LDA gives Cu2HgSnSeTe3 (Cm, No. 8) a density of states within about 0.4 eV of the Fermi level of 0.162 states/eV per atom.
LDA+U gives a germanium-for-tantalum substitution (site 2 of 2) in 6R-tantalum diselenide (1/8 substitution) a density of states within about 0.4 eV of the Fermi level of 0.510 states/eV per atom.
r2SCAN predicts that a gallium-for-vanadium substitution in A15 V3Pd (Pm-3n, No. 223) (1/24 substitution) has a density of states within about 0.4 eV of the Fermi level of 1.145 states/eV per atom.
PBEsol gives a lead-for-aluminum substitution in Ni2CuAl (I4/mmm, No. 139) (1/8 substitution) a density of states within about 0.4 eV of the Fermi level of 0.419 states/eV per atom.
LDA (VWN) gives L12 FePd3 (Pm-3m, No. 221) a density of states within about 0.4 eV of the Fermi level of 1.087 states/eV per atom, a spin polarisation near the Fermi level of -51.59 % and a largest spin moment on one atom of 3.236 μB. When it is measured, the ordered moment is 3 μB (for Fe, neutron diffraction).
PBEsol gives a cobalt-for-titanium substitution in rock salt titanium carbide (1/16 substitution) a density of states within about 0.4 eV of the Fermi level of 0.254 states/eV per atom.
r2SCAN gives Hf5IrGa2 (Fmmm) a density of states within about 0.4 eV of the Fermi level of 0.947 states/eV per atom.
r2SCAN predicts that W substituting for Ti (7-fold site) in Ti2PdNiSi4 (Pm) (1 in 8) has a density of states within about 0.4 eV of the Fermi level of 0.414 states/eV per atom.
r²SCAN+rVV10 gives Hf3Co2NiSi3 (P3m1, No. 156) a density of states within about 0.4 eV of the Fermi level of 0.399 states/eV per atom.
WC gives neutral antisite yttrium on the thallium sublattice in L12 YTl3 (32-atom host supercell) a density of states within about 0.4 eV of the Fermi level of 0.527 states/eV per atom.
PBEsol predicts that neutral antisite nitrogen on the phosphorus sublattice in In4N2PAs (P3m1, No. 156) (32-atom host supercell) has a density of states within about 0.4 eV of the Fermi level of 0.121 states/eV per atom.
HSE03 gives a neutral Sn-on-Pt antisite in Pt2Pd8Sn (P-1) (33-atom cell) a density of states within about 0.4 eV of the Fermi level of 0.749 states/eV per atom.